Calculated properties

formula; symmetry; system; measured; theory; remark; result
tetragonal strontium nickel silicide (SrNiSi3); #107; -; -; PBEsol+DMFT; -; "largest local d moment surviving at long times in the paramagnet 0.027 Bohr magnetons; highest instantaneous on-site magnetic moment of the d electrons 0.958 Bohr magnetons; effective mass enhancement 1.049"
hexagonal indium gallium sulfide (InGaS3); #169; neutral vacant sulfur site (Va_S) (site 1 of 3), 30-atom cell; undoped InGaS3 (P61): band gap 2.73 eV (imaging spectroscopic ellipsometry); DFT-HSE06; -; "calculated max. energy gap near EF 2.729 eV; calculated E_LUMO − E_HOMO 2.729 eV"
trigonal In2GaAs2Sb; #164; silicon on the gallium site (Si_Ga), 1 in 4; -; DFT-PBEsol; -; near-Fermi-level density of states (DOS, window half-width ≈ 0.4 eV) 0.458 states/eV per atom
ZrBrCl; -; 2D sheet; -; optB86b-vdW; doubtful; E_vac − E_VBM 4.19 eV